First-principles data

PBE run on nickel silicide (NiSi₂) [Fm3̄m, cubic], at 12 GPa finished: atomic volume = 13 Å^3/atom; vs expt.: NiSi2 (Fm-3m) at ambient pressure: volume 13.17 Å³/atom (diffraction)
PBEsol run on GaIn₅SbAs₅ [Cm, monoclinic] finished: atomic volume = 28 Å^3/atom